Computed values

Calculations on LiNiCu2 (Cmmm, #65) with DFT-r2SCAN yield a volume of 11.1 Å³ per atom.
With DFT-r2SCAN, we obtain for LaCo4B (P6/mmm, #191) a volume of 13.0 Å³ per atom.
Calculations on CaSiO3-walstromite with r2SCAN+rVV10 yield a volume of 12.3 Å³ per atom. In the lab, it shows a volume of 12.56 Å³/atom (diffraction).
With DFT-r2SCAN, we obtain for Ni5Ga6 (P-3m1) a volume of 12.7 Å³ per atom.
Calculations on SrMg8Hg7Zn16S32 (P-42m) with r2SCANh yield a volume of 22.0 Å³ per atom.
Calculations on ErRuAsO (P4/nmm, #129) with DFT-r2SCAN yield a volume of 15.9 Å³ per atom.
With r2SCAN+U, we obtain for Li4CoSbO6 (C2, #5) a volume of 8.8 Å³ per atom.
With r2SCAN+rVV10, we obtain for Zn4Te3Se (I-42m) a volume of 26.6 Å³ per atom.
Calculations on Cu3Au-type Ni3Sn with DFT-r2SCAN yield a volume of 12.5 Å³ per atom. Measurements on it find a volume of 13.03 Å³/atom (diffraction).
Calculations on Cr2GaN (P63/mmc) with DFT-r2SCAN yield a volume of 11.6 Å³ per atom.
With rev-vdW-DF2, we obtain for Sn3TeSe2 (P-3m1, #164) a volume of 28.9 Å³ per atom.
Calculations on Ca3Ni2Ga9 (Immm, #71) with r2SCAN+rVV10 yield a volume of 17.4 Å³ per atom.
With r2SCAN+rVV10, we obtain for Bi3AsTe6 (R3m, #160) a volume of 33.2 Å³ per atom.
With r2SCAN+D4, we obtain for Bi2S (P-3m1) a volume of 30.2 Å³ per atom.
Calculations on Li2BaSrH6 (P4/mmm, #123) with DFT-HSE06 yield a volume of 11.8 Å³ per atom.
Calculations on Ca12Fe8Zr8SnSi3O48 (I-4, #82) with r2SCAN+U yield a volume of 12.8 Å³ per atom.